According to RPA@r2SCAN, Zr2Ni2Sn (Cmmm) has an E_form of -0.57 eV/atom.

At the MS-PBEl level, Ga3SbNAs3 (Pmm2) (remark: doubtful: it includes the strain energy of another functional's geometry) shows an E_form of 0.12 eV/atom.

At the RPA@r2SCAN level, CaPtP (P-6m2) shows an E_form of -1.10 eV/atom.

According to DFT-LDA, Y4SbS3 (#65) has an E_form of -1.97 eV/atom.

At the HSE level, Al3Cu2PtIr2 (#35) shows an E_form of -0.60 eV/atom.

At the PET-OMAD-S (machine-learned potential) level, MgPt6Pd (Fm-3m) shows an E_form of -0.33 eV/atom.

According to HSE, Cd4Zn2Se2Te3S (P1) has an E_form of -0.69 eV/atom.

At the HSE level, L1₁-ordered CuPt shows an E_form of -0.23 eV/atom.

At the BEEF-vdW level, Al4LiIr5 (#123) shows an E_form of -0.82 eV/atom.

At the WC level, Al2Ni3PdTi2 (#115) shows an E_form of -0.67 eV/atom.

At the DFT-LDA level, AuCa2N (#166) shows an E_form of -0.95 eV/atom.

At the r²SCAN level, LaBa2O3F (#129) shows an E_form of -3.30 eV/atom.

According to GGA-PBEsol, AlNaSTe (#24) has an E_form of -0.91 eV/atom.

According to rev-vdW-DF2, ordered Cr4Al0.5In0.5 (#2) (remark: not the ground state; doubtful: it includes the strain energy of another functional's geometry) has an E_form of 0.13 eV/atom.

According to RPA@PBEsol, GaTi2B6 (#166) (remark: doubtful: it includes the strain energy of another functional's geometry) has an E_form of -0.49 eV/atom.

According to DFT-LDA, In2AlGaSe4 (P1) (remark: doubtful: it relaxed to a cell whose proportions differ from the given one's by over 8%) has an E_form of -0.52 eV/atom.

At the GGA-PBEsol level, In2Tl3P3S3 (#25) shows an E_form of -0.07 eV/atom.

According to HSE, W2ZrN3 (#155) (remark: doubtful: it includes the strain energy of another functional's geometry) has an E_form of -0.67 eV/atom.

According to r²SCAN, Heusler SnPd2Lu has an E_form of -0.90 eV/atom.

At the PET-MAD-S 1.6 (machine-learned potential) level, PbIn2CdCl6 (#146) shows an E_form of -1.19 eV/atom.

At the r²SCAN level, PtAs2 (Pa-3) shows an E_form of -0.61 eV/atom. Experiment gives PtAs2 (Pa-3) a formation enthalpy of -0.607 eV per atom (give or take 0.051, at 298 K, from decomposition pressures by torsion effusion).

At the r²SCAN level, Pb3CaF8 (#221) shows an E_form of -2.97 eV/atom.

At the r²SCAN level, Sr2CaZn3 (P4/mmm) shows an E_form of -0.18 eV/atom.

According to GGA-PBEsol, Al2TiLa5C2 (#139) has an E_form of -0.16 eV/atom.

At the BEEF-vdW level, Al2PtCa (#160) shows an E_form of -0.73 eV/atom.

According to GGA-PBEsol, Ga2AlPSb2 (#119) has an E_form of -0.15 eV/atom.

At the PET-OMat-S (machine-learned potential) level, SnInLaCa (#216) shows an E_form of -0.58 eV/atom.

According to r²SCAN, BaAu (P63/mmc) has an E_form of -0.68 eV/atom.

At the r²SCAN level, Ga3AgSr2 (#25) shows an E_form of -0.48 eV/atom.

At the PET-OMat-S (machine-learned potential) level, Ga4N3As (#25) shows an E_form of -0.26 eV/atom.

According to SevenNet-0 (machine-learned potential), CoMo3 (#223) has an E_form of -0.05 eV/atom.

According to r2SCAN+D3(BJ)-ATM, RbIF6 (#166) has an E_form of -2.09 eV/atom.